HfO4Zn2 (C2/m, #12) (under biaxial strain of -0.5% in the (010) plane) was studied in r2SCAN (remark: without LO-TO splitting), where its highest phonon wavenumber at q = 0 (without LO–TO splitting) equals 743 cm⁻¹. Within PET-OMat-S (machine-learned potential), BaIn3Zn (I4mm, #107) is found to have a volume of 28.4 Å³ per atom. BaP2Pd2Sr (P-3m1, #164) was studied in PET-OMat-S (machine-learned potential), where its GH equals 26.31 GPa, its aggregate Young's modulus Y (VRH) equals 69.95 GPa, its C11 equals 121.8 GPa, its C12 equals 79.40 GPa, its C13 equals 33.93 GPa and its C33 equals 96.28 GPa. BeSTeZn (Cm, #8) was studied in r2SCAN (remark: doubtful), where its directionally averaged hole effective mass (harmonic mean) equals 0.342 m_e. Within PET-OMat-S (machine-learned potential), GaAl4As3Sb2 (R3m) is found to have a lowest Γ-point phonon frequency excluding acoustic modes (imaginary reported as negative) of 37.76 cm⁻¹. Within LDA, VW3 (Fm-3m, #225) is found to have a volume of 14.7 Å³ per atom. B2CaO6Zr (R-3c, #167) was studied in MACE-MPA-0 (machine-learned potential), where its GH equals 44.78 GPa, its aggregate Young's modulus Y (VRH) equals 117.8 GPa, its C11 equals 213.4 GPa, its C12 equals 73.18 GPa, its C13 equals 64.88 GPa and its C33 equals 144.9 GPa. β-niobium subcarbide was studied in r2SCAN, where its volume equals 14.0 Å³ per atom. Mo4Ti (R-3m, #166) was studied in rVV10, where its near-Fermi-level density of states (DOS, window half-width ≈ 0.2 eV) equals 0.538 states/eV per atom. Within SCAN+rVV10, CdCuSi (F-43m, #216) is found to have a heat of formation of 0.28 eV atom⁻¹. Within PET-OMat-S (machine-learned potential), GeInMn2 (P4/mmm, #123) is found to have a volume of 15.2 Å³ per atom. Within r2SCAN, NaIrSe2 (R3m) is found to have an electron effective mass m* of 0.30 m_e. Within PBEsol, ClCs2LiO (P4/mmm, #123) (remark: doubtful: two programs disagree under PBEsol) is found to have a lowest Γ-point phonon frequency excluding acoustic modes (imaginary reported as negative) of -38.26 cm⁻¹. Al5As2Sb3 (R-3m, #166) (under biaxial strain of -1% in the (11-20) plane) was studied in PBEsol, where its volume equals 20.8 Å³ per atom. AgO3SVZn (P1, #1) was studied in r2SCAN, where its volume equals 16.9 Å³ per atom. In experiments on unstrained ZnGeP2 (I-42d), the volume is 20.05 Å³/atom (diffraction). chalcopyrite ZGP (I-42d, #122) (under biaxial strain of +1% in the (110) plane) was studied in LDA, where its volume equals 19.5 Å³ per atom.